Calculated properties

compound	space group	system	functional	result	lab value
ordered W₀.₅Mo₀.₅O₂	-	2D slab	PBEsol	unit cell dimension a 2.808 Å; lattice parameter b 4.863 Å; mean nearest-neighbor separation 2.025 Å; geometric thickness (center to center of the outermost atoms) 2.451 Å; average distance between Mo and its 6 nearest neighbours 2.038 Å	-
AsCd₂Cl	P3m1	-	PBEsol	unit cell dimension a 4.433 Å; cell length c 6.757 Å; mass density 4.840 g cm⁻³; mean nearest-neighbor separation 2.604 Å; closest atom–atom distance 2.537 Å	-
GaAlO3	P21	-	PBEsol	unit cell dimension a 5.616 Å; lattice parameter b 5.009 Å; cell length c 5.672 Å; β angle of the conventional unit cell 119.5 deg	-
LaSi2NbO8	I-4m2	In substituting for Si (site 2 of 2), 1 in 8	r2SCAN	unit cell dimension a 6.881 Å; cell length c 6.166 Å; ⟨dNN⟩ (dopant site, 4-fold coordination) 2.026 Å; lattice volume change on a per-atom basis 2.589 %	-
ordered MoS₁.₅Te₀.₅	P3m1	-	rev-vdW-DF2	unit cell dimension a 3.255 Å; cell length c 12.74 Å	-
Ge3Si3N8	P31c	Sn substituting for Si, 1 in 6	PBE	unit cell dimension a 8.147 Å; cell length c 5.909 Å; ⟨dNN⟩ (dopant site, 4-fold coordination) 2.004 Å; lattice volume change on a per-atom basis 4.395 %	-
MgZnO2	R-3m	Al substituting for Zn, 1 in 7	PBE	unit cell dimension a 3.052 Å; cell length c 14.84 Å; ⟨dNN⟩ (dopant site, 6-fold coordination) 2.006 Å; lattice volume change on a per-atom basis 0.890 %	-
In₂N₅Y₃	R3̄m	lead dopant on an indium site, 1 in 6	PBE	unit cell dimension a 3.468 Å; cell length c 41.16 Å; ⟨dNN⟩ (dopant site, 6-fold coordination) 2.518 Å; lattice volume change on a per-atom basis 1.875 %	-
C₃GeTa₄	P4̄3m	-	r2SCAN	unit cell dimension a 5.053 Å	-
HfSe₈Ti₂Zr	Pmm2	niobium dopant on a titanium site (site 1 of 2), 1 in 4	PBEsol	unit cell dimension a 3.611 Å; lattice parameter b 5.245 Å; cell length c 15.44 Å; ⟨dNN⟩ (dopant site, 6-fold coordination) 2.605 Å; lattice volume change on a per-atom basis -1.673 %	-
ordered Ge₀.₇₅Si₀.₂₅	P3̄m1	phosphorus dopant on a silicon site, 1 in 8	PBE	unit cell dimension a 4.024 Å; cell length c 13.13 Å; ⟨dNN⟩ (dopant site, 4-fold coordination) 2.467 Å; lattice volume change on a per-atom basis 0.355 %	-
AsGaInSb	P3m1	-	LDA	unit cell dimension a 4.264 Å; cell length c 7.028 Å	-
kesterite Cu2ZnSnSe4	I-4	In substituting for Sn, 1 in 4	PBEsol	unit cell dimension a 5.646 Å; cell length c 11.38 Å; ⟨dNN⟩ (dopant site, 4-fold coordination) 2.592 Å; lattice volume change on a per-atom basis -0.299 %	-
AuO₂Rb	Cmcm	-	PBEsol	unit cell dimension a 4.726 Å; lattice parameter b 12.09 Å; cell length c 6.030 Å; mass density 6.059 g cm⁻³; mean nearest-neighbor separation 2.201 Å; closest atom–atom distance 2.007 Å	a = 4.56, b = 12.3, c = 5.96 Å (diffraction, on the paper's own axes), density 6.2 g/cm³ (KCuO2 type, X-ray diffraction)
LiNbO3-type GeO₃Zn	R3c	bismuth dopant on a zinc site, 12.5% Bi	r2SCAN	unit cell dimension a 5.117 Å; cell length c 13.20 Å; ⟨dNN⟩ (dopant site, 3-fold coordination) 2.238 Å; lattice volume change on a per-atom basis 4.696 %	-
AlBP₂	R3m	-	PBEsol	unit cell dimension a 3.507 Å; cell length c 17.88 Å	-
Mg₂O₇Zn₅	R3m	yttrium dopant on a magnesium site (site 2 of 2), 1 in 6	r2SCAN	unit cell dimension a 3.265 Å; cell length c 55.30 Å; ⟨dNN⟩ (dopant site, 4-fold coordination) 2.136 Å; lattice volume change on a per-atom basis 2.896 %	-
CMoW	P2₁2₁2	-	PBEsol	unit cell dimension a 4.714 Å; lattice parameter b 5.177 Å; cell length c 6.022 Å; mass density 13.19 g cm⁻³; mean nearest-neighbor separation 2.090 Å; closest atom–atom distance 2.083 Å	-
AlNaSTe	Pmm2	antimony dopant on a tellurium site, 1 in 8	r2SCAN	unit cell dimension a 3.825 Å; lattice parameter b 4.210 Å; cell length c 6.974 Å; ⟨dNN⟩ (dopant site, 2-fold coordination) 2.627 Å; lattice volume change on a per-atom basis -0.060 %	-
SiGe	P3m1	Sb substituting for Ge (site 3 of 8), 12.5% Sb	PBEsol	unit cell dimension a 3.922 Å; cell length c 26.51 Å; ⟨dNN⟩ (dopant site, 4-fold coordination) 2.693 Å; lattice volume change on a per-atom basis 4.035 %	-
InSbTe₃	R3m	-	PBE+D3(BJ)	unit cell dimension a 4.265 Å; cell length c 29.07 Å; mass density 6.737 g cm⁻³; mean nearest-neighbor separation 2.977 Å; mean interlayer distance 9.689 Å	-
wurtzite AlN	-	under -1.5% of biaxial strain in the (0001) plane	PBE	unit cell dimension a 3.082 Å; cell length c 5.056 Å	unstrained AlN (wurtzite, P63mc): a = 3.112 Å
LiCrPBr	P3m1	-	PBEsol	unit cell dimension a 3.519 Å; cell length c 6.475 Å; mass density 4.059 g cm⁻³; mean nearest-neighbor separation 2.506 Å; closest atom–atom distance 2.353 Å	-
AlIr	-	(110) slab, about 11 Å thick	PBEsol	unit cell dimension a 2.989 Å; lattice parameter b 4.228 Å; mean nearest-neighbor separation 2.539 Å; geometric thickness (center to center of the outermost atoms) 8.713 Å	-